Computed values

tetragonal Cu2Mg3P2S (P4/mmm, #123) by PBEsol → volume 16 Å^3/atom
monoclinic Ta2WHfSi4 (Pm, #6) by PBE → volume 16 Å^3/atom
monoclinic Ge3C (P2/m, #10) by r2SCAN → volume 18 Å^3/atom
CuPt-ordered GaP0.5As0.5 by GFN1-xTB (tight binding) → volume 23 Å^3/atom
calcite-type magnesium carbonate, under biaxial strain of +2% in the (0001) plane by PET-MAD-S 1.6 (machine-learned potential) → volume 10 Å^3/atom; vs measured: unstrained MgCO3 (R-3c): volume 9.32 Å³/atom (diffraction)
orthorhombic Sn2NbScF6 (Amm2, #38) by rVV10 → volume 16 Å^3/atom
monoclinic Mo2NbY (P2/m, #10) by PBEsol → volume 18 Å^3/atom
rhombohedral ordered Ga0.5Al0.5As0.25Sb0.75 (R3m, #160), under biaxial strain of -1.5% in the (0001) plane by MACE-MPA-0 (machine-learned potential) → volume 28 Å^3/atom
rhombohedral CrNaSe2 (R-3m, #166), under biaxial strain of +2% in the (0001) plane by LDA → volume 20 Å^3/atom; vs measured: unstrained CrNaSe2 (R-3m): volume 20.50 Å³/atom (300 K, diffraction)
trigonal VZrHfN3 (P3m1, #156) by SevenNet-0 (machine-learned potential) → volume 11 Å^3/atom
hexagonal Li3Bi (lithium bismuthide) (P6_3/mmc, #194) by vdW-DF-C09 → volume 21 Å^3/atom
tetragonal Ti2PbBaO6 (P4/mmm, #123) by rSCAN → volume 12 Å^3/atom
orthorhombic ordered Ta0.5Nb0.5P (Imm2, #44), +0.5% uniaxial strain parallel to [010] by PBEsol → volume 16 Å^3/atom
B2 RuAl (Pm-3m) by PBE → volume 14 Å^3/atom; vs measured: volume 13.39 Å³/atom (diffraction)
rhombohedral ordered Sn0.25Ge0.125Si0.625 (R3m, #160), under biaxial strain of +1% in the (100) plane by PBEsol → volume 24 Å^3/atom
orthorhombic NiPdCoMn (Pmm2, #25), under biaxial strain of -1% in the (010) plane by SevenNet-l3i5 (machine-learned potential) (remark: doubtful: it relaxed to a cell whose proportions differ from the given one's by over 8%) → volume 12 Å^3/atom